Calculated properties

monoclinic magnesium metaborate (MgB2O4) (C2, No. 5); r2SCAN0; calculated minimum direct energy gap 10.39 eV; crystal density 3.40 g/cm3
orthorhombic K2NaInAs2 (Ibam, No. 72); HSE06; calculated minimum direct energy gap 1.42 eV
MgAl2Se4 (P3m1); HSEsol; calculated minimum direct energy gap 0.52 eV; crystal density 4.04 g/cm3; energy relative to competing phases 39 meV/atom
triclinic potassium pyrosulphate (K2S2O7) (P1, No. 1); PBE; calculated minimum direct energy gap 5.09 eV
monoclinic CsAu2TaSe4 (P2, No. 3); HSE06; calculated minimum direct energy gap 2.43 eV
orthorhombic (ClO2)OsF6 (Pmmn, No. 59); r2SCAN+rVV10; calculated minimum direct energy gap 0.57 eV
tetragonal Mg5Ni2O8 (P42/mmc, No. 131); r2SCAN+U; calculated minimum direct energy gap 1.62 eV
orthorhombic CGSe (CuGaSe2) (Pmc21, No. 26); HSE06; calculated minimum direct energy gap 1.08 eV; crystal density 5.45 g/cm3; energy relative to competing phases 13 meV/atom [measured: CuGaSe2 (chalcopyrite, I-42d): band gap = 1.65 eV (298 K), density = 5.57 g/cm³ (298 K)]
cubic HgIr2S4 (Fd-3m, No. 227); HSE06; calculated minimum direct energy gap 2.00 eV
BaCd2ZnSe4 (I-42m); HSE06; calculated minimum direct energy gap 0.77 eV
layered lithium cobaltate; r2SCAN; calculated minimum direct energy gap 1.96 eV
Na2ZnSnS4 (I-4); HSEsol; calculated minimum direct energy gap 3.13 eV; calculated band gap in the presence of spin-orbit coupling 3.13 eV; crystal density 3.08 g/cm3; energy relative to competing phases 29 meV/atom [measured: band gap = 3.1 eV (tetragonal)]
orthorhombic radium dibromide (RaBr2) (Pnma, No. 62); r2SCAN+rVV10; calculated minimum direct energy gap 4.81 eV
monoclinic lithium tetramolybdate (Li2Mo4O13) (C2, No. 5); PBE; calculated minimum direct energy gap 3.45 eV
trigonal Ba3CaSe4 (P-3m1, No. 164); HSE06; calculated minimum direct energy gap 2.45 eV
cubic zirconium chloronitride (ZrNCl) (P213, No. 198); HSE06; calculated minimum direct energy gap 4.08 eV [measured: ZrNCl (R-3m): smallest direct gap = 3.4 eV (at an unstated temperature, by optical absorption)]
monoclinic CsAg2AuTe2 (C2/m, No. 12); r2SCAN; calculated minimum direct energy gap 1.57 eV
tetragonal LiTiF4 (I41/a, No. 88); r2SCAN; calculated minimum direct energy gap 1.25 eV
orthorhombic TlY2Cl7 (Cmmm, No. 65); HSE06; calculated minimum direct energy gap 5.14 eV; crystal density 3.45 g/cm3; energy relative to competing phases 17 meV/atom [measured: TlY2Cl7 (phase not stated): density = 3.77 g/cm³ (single crystal, 5% Ce-doped)]
cubic YHfO3F (Fd-3m, No. 227); r2SCANh; calculated minimum direct energy gap 5.66 eV; calculated band gap in the presence of spin-orbit coupling 5.63 eV; crystal density 7.84 g/cm3; energy relative to competing phases 155 meV/atom
orthorhombic CsKPtP2 (Pmma, No. 51); HSE06; calculated minimum direct energy gap 1.47 eV
hexagonal potassium dicyanamide (KC2N3) (P-62m, No. 189); r2SCAN; calculated minimum direct energy gap 3.44 eV
tetragonal lithium aluminum ditelluride (LiAlTe2) (I-42d, No. 122); HSE06; calculated minimum direct energy gap 3.12 eV; calculated band gap in the presence of spin-orbit coupling 2.88 eV; crystal density 4.01 g/cm3; energy relative to competing phases -56 meV/atom
hexagonal RbSb4O6I (P6/mmm, No. 191); HSE06; calculated minimum direct energy gap 3.78 eV; crystal density 4.59 g/cm3; energy relative to competing phases 24 meV/atom